Calculated properties

Q: What does PBE+D3(BJ) give for an ultrathin sheet of α-SnO (1 ML)?
A: The cleavage energy is 0.55 J/m2.

Q: What does PBE give for the (11-20) surface of Pb4S3Se (space group R-3m) (10.5 Å film)?
A: The electron affinity is 4.26 eV.

Q: What does PET-MAD-S 1.6 (machine-learned potential) give for a neutral Al vacancy defect (site 1 of 2) in AlGa2As3 (space group P3m1) (36-atom supercell, referenced to the pure elements)?
A: The defect formation energy is 4.27 eV.

Task: estimate the AM05 result for zinc-blende Si0.5Ge0.5 (space group F-43m).
Answer: theoretical smallest direct gap 1.525 eV

Task: estimate the PET-OMAD-S (machine-learned potential) result for a neutral Bi vacancy (next to 3 Bi and 3 S) in Bi4SeS (space group P-3m1) (36-atom cell, from the pure elements) (remark: doubtful: it includes the strain energy of another functional's geometry).
Answer: defect formation energy 1.05 eV

Q: What does PBE give for Ni3PtSi8 (space group P4/mmm)?
A: The density of states within about 0.4 eV of the Fermi level is 0.301 states/eV per atom.

Q: What does PBEsol give for an ultrathin sheet of ordered Hf0.5Zr0.5STe0.25Se0.75?
A: The electron affinity is 5.24 eV.

Q: What does LDA give for the (001) surface of Hf2Ta3 (space group C2/m) (8.7 Å film)?
A: The work function is 3.83 eV.

Q: What does r²SCAN give for a N-for-O substitution (next to 3 Mg and 2 Zn) in ordered Mg0.5Zn0.5O (space group P-6m2) (12.5% N substitution)?
A: The net spin moment of the cell is 1 μB and the largest spin moment on one atom is 0.378 μB.

Task: estimate the revPBE result for an As-for-C substitution (site 3 of 10) in TiSiC2 (space group Cm) (1 out of 20).
Answer: theoretical widest gap near the Fermi level 0.540 eV and theoretical gap between filled and empty levels 0.035 eV

Q: What does revPBE+D3(BJ) give for ordered LiCl0.5Br0.5 (space group R-3m)?
A: The theoretical widest gap near the Fermi level is 5.213 eV and the theoretical gap between filled and empty levels is 5.213 eV.

Q: What does AM05 give for a (11-20)-oriented surface of PtNi (space group P-6m2) (5.4 Å thick film) (remark: doubtful: it includes the strain energy of another functional's geometry)?
A: The surface energy is 2.61 J/m2.

Q: What does LDA give for a (100)-oriented surface of MnP-type NiGe (8.0 Å thick film)?
A: The work function is 4.72 eV.

Q: What does PBEsol give for an ultrathin sheet of GeSb2Te4?
A: The ionization energy is 4.85 eV.

Task: estimate the rev-vdW-DF2 result for an ultrathin sheet of FePTe3 (space group C2/m) (layer count 2) (remark: doubtful).
Answer: work function 4.84 eV

Q: What does RPBE give for a (11-20)-oriented surface of CuPt-ordered InSb0.5As0.5 (9.1 Å thick film)?
A: The electron affinity is 3.74 eV.

Q: What does PBEsol give for a P-for-S substitution (site 2 of 4) in ordered Mg0.2Zn0.8S0.8Se0.2 (space group Cm) (1 out of 12)?
A: The lattice constant a is 6.651 Å, the lattice constant b is 3.842 Å, the lattice constant c is 16.17 Å, the mean distance from the doped site to its 4 nearest neighbours is 2.353 Å and the change in volume per atom is 0.119 %.

Q: What does HSE06@PBE give for a (010)-oriented surface of ordered In0.25Ga0.25Al0.5P (space group Cm) (3.9 Å thick film)?
A: The theoretical smallest direct gap is 2.942 eV.

Q: What does PBE give for MnNb2 (space group P-3m1)?
A: The volume is 15.6 Å³/atom.

Task: estimate the PBE result for an ultrathin sheet of V3NbS4Se4 (remark: doubtful).
Answer: work function 5.43 eV

Q: What does PBEsol give for a (100)-oriented surface of Cu2CeSiGe (space group I4mm) (4.1 Å thick film)?
A: The surface energy is 1.66 J/m2.

Q: What does PBE give for a (110)-cut slab of Au2La (thickness of about 8 Å, with substitution of the outermost Au by Pd)?
A: The density of states within about 0.2 eV of the Fermi level is 0.609 states/eV per atom.

Task: estimate the r²SCAN result for the (010) surface of Si5C2Ge3 (space group Cm) (3.5 Å film).
Answer: theoretical band gap 0.72 eV

Task: estimate the r²SCAN+SOC result for a (0001)-oriented surface of Bi2Sn3 (space group P-3m1) (21.0 Å thick film).
Answer: work function 3.96 eV

Task: estimate the SCAN result for a Hf-for-Ti substitution in CrTiB4 (space group P6/mmm) (1 out of 4) (remark: doubtful: it includes the strain energy of another functional's geometry).
Answer: substitution energy 0.42 eV

Q: What does r²SCAN+D3(BJ) give for a Br-for-Se substitution in ordered MoSe0.5Te1.5 (space group P3m1) (1 out of 4)?
A: The lattice constant a is 3.491 Å, the lattice constant c is 13.82 Å, the mean distance from the doped site to its 3 nearest neighbours is 2.656 Å and the change in volume per atom is 0.804 %.

Q: What does PBEsol give for a (100)-oriented surface of MgBaGe (space group P4/nmm) (4.6 Å thick film)?
A: The ionization energy is 2.06 eV.

Task: estimate the PBEsol result for a (001)-oriented surface of ordered In0.5Ga0.5Bi (space group P-4m2) (9.6 Å thick film).
Answer: work function 4.43 eV

Task: estimate the LAK result for HInO2 (space group Pmn2_1).
Answer: theoretical band gap 2.81 eV
Measurements on it find an optical gap of 3.7 eV (at an unstated temperature, by diffuse reflectance, on a powder).

Q: What does PBE give for Ge substituting for Si in VCoSi (space group F-43m) (1 in 8)?
A: The lattice constant a is 5.429 Å, the mean distance from the doped site to its 4 nearest neighbours is 2.381 Å and the change in volume per atom is 0.671 %.

Task: estimate the PBEsol result for Ni2PtFe (space group Pmmm).
Answer: bulk modulus 231 GPa

Q: What does PBE give for a S-for-P substitution (site 3 of 3) in ordered In0.6Ga0.4P0.6As0.4 (space group Cm) (1 out of 9)?
A: The lattice constant a is 13.81 Å, the lattice constant b is 4.173 Å, the lattice constant c is 10.21 Å, the mean distance from the doped site to its 4 nearest neighbours is 2.622 Å and the change in volume per atom is 1.346 %.